Computed values

DFT-r2SCAN gives UMnC$_2$ [P4/nmm] a mean atomic volume of 11.9 Å³/atom.
DFT-r2SCAN gives Mg$_7$In$_4$ [P$\bar{6}$m2] a mean atomic volume of 23.4 Å³/atom.
r2SCAN+rVV10 gives CdBe2Te3 [Cmc21] a mean atomic volume of 25.8 Å³/atom.
vdW-DF-cx predicts that Ge$_2$Se$_3$ [P6$_3$/mmc] has a mean atomic volume of 22.1 Å³/atom.
DFT-r2SCAN predicts that Mg$_2$BeSiB$_2$C$_2$ [P3m1] has a mean atomic volume of 9.6 Å³/atom.
DFT-r2SCAN predicts that Mg$_3$ScTi$_{15}$N$_{20}$ [R3m] has a mean atomic volume of 9.7 Å³/atom.
DFT-r2SCAN gives Sc$_4$As$_4$S$_3$ [P$\bar{3}$m1] a mean atomic volume of 22.0 Å³/atom.
r2SCAN+rVV10 gives Cs2HgCl4 [P21212] a mean atomic volume of 35.7 Å³/atom. Experimentally, Cs2HgCl4 (Pnma) has a volume of 35.76 Å³/atom (295 K, diffraction).
DFT-r2SCAN gives Sc$_3$Ir$_4$In [Im$\bar{3}$m] a mean atomic volume of 16.5 Å³/atom.
DFT-r2SCAN gives AlTi$_3$N$_4$ [Pm$\bar{3}$m] a mean atomic volume of 9.3 Å³/atom.
DFT-r2SCAN predicts that Re$_7$Ir [P$\bar{6}$m2] has a mean atomic volume of 14.6 Å³/atom.
DFT-r2SCAN predicts that MgBeBN [P-3m1] has a mean atomic volume of 8.3 Å³/atom.
r2SCAN+rVV10 gives BiTe [R$\bar{3}$m] a mean atomic volume of 33.1 Å³/atom. As measured, BiTe (P-3m1) has a volume of 33.94 Å³/atom (diffraction).
DFT-r2SCAN predicts that Ho3MgBi5 [P63/mcm] has a mean atomic volume of 27.8 Å³/atom.
DFT-HSE06 gives Sc4In2O9 [P-3c1] a mean atomic volume of 12.0 Å³/atom.
r2SCAN+rVV10 predicts that GaSbSe [P-3m1] has a mean atomic volume of 28.3 Å³/atom.
DFT-r2SCAN predicts that SnGe2N4 [R-3m] has a mean atomic volume of 12.0 Å³/atom.
DFT-r2SCAN predicts that α-MnTe [P6$_3$/mmc] has a mean atomic volume of 24.5 Å³/atom. As measured, it has a volume of 25.25 Å³/atom (diffraction).
r2SCAN+U predicts that ilmenite-type LiTaO$_3$ has a mean atomic volume of 11.2 Å³/atom. In the lab, LiTaO3 (R3c) shows a volume of 10.57 Å³/atom (293 K, diffraction).
DFT-r2SCAN gives GeSeS [Cc] a mean atomic volume of 28.2 Å³/atom.
DFT-r2SCAN predicts that MgRhAl4 [Pmma] has a mean atomic volume of 17.1 Å³/atom.
HSEsol gives BeB$_2$S$_4$ [I$\bar{4}$] a mean atomic volume of 13.7 Å³/atom.
r2SCAN+rVV10 predicts that Rb$_2$BrCl$_5$ [R$\bar{3}$m] has a mean atomic volume of 28.5 Å³/atom.
DFT-r2SCAN gives K$_8$Pd$_6$Se$_{13}$ [R$\bar{3}$m] a mean atomic volume of 27.6 Å³/atom.